Computed values

TiAuIn (F-43m) / HSE06 hybrid DFT / theoretical band gap 0.71 eV
ReIrSi2 (P2_1, no. 4), (101) surface / r2SCAN meta-GGA / electron work function 5.33 eV
Li9WN5 (I-4), interstitial H / the study of a defect in DD-RSH-CAM (with r2SCAN's lattice and size correction) / DD-RSH-CAM donor ionization energy of interstitial hydrogen (level below E_C) 1.36 eV / DD-RSH-CAM acceptor ionisation energy of the defect, measured from the valence band edge 3.41 eV / min(E_T − E_V, E_C − E_T) for the deepest defect level in DD-RSH-CAM 1.36 eV / formation energy of interstitial H⁺ with the Fermi level at the valence band maximum (DD-RSH-CAM, H2 gas reference) -2.42 eV
CsAgHfTe3 (P2_1/m, no. 11), (100) surface / r2SCAN+rVV10 / surface formation energy 0.40 J/m2
Zr5ZnSb2 (Pnma, no. 62) / r2SCAN+rVV10 / average volume per atom 21.5 Å³/atom
ScTi5N3 (Pmn2_1, no. 31) / r2SCAN meta-GGA / enthalpy of formation -1.41 eV per atom
ThCoGe2 (Cmcm, no. 63) / r2SCAN meta-GGA / magnetic moment 0.00 μB per atom
strontium plumbate (R-3, no. 148) / HSE06 hybrid DFT / theoretical smallest direct gap 2.98 eV [experiment: SrPbO3 (Pnma): band gap 1.76 eV (optical)]
ZrNi4Zn (F-43m, no. 216), (110) surface, no spin / r2SCAN meta-GGA / electron work function 4.24 eV
Ti5TaAlSnO (Pmn21) / r2SCAN meta-GGA (remark: the magnetic order is undecided) / maximum magnetic moment on an individual atom 0.13 Bohr magnetons / spontaneous magnetization 0.05 T / absolute spin polarisation at the Fermi level 9 % / magnetic energy difference ΔE = E_other − E_FM (lowest-energy other order) 1 meV per magnetic atom
PtAlF7 (P2_1/c, no. 14) / r2SCAN+rVV10 / shear modulus G 31 GPa / elastic modulus 73 GPa
Ba8Sr8Y8Al5Si3O37N3 (P1, no. 1) / r2SCAN meta-GGA / average volume per atom 14.1 Å³/atom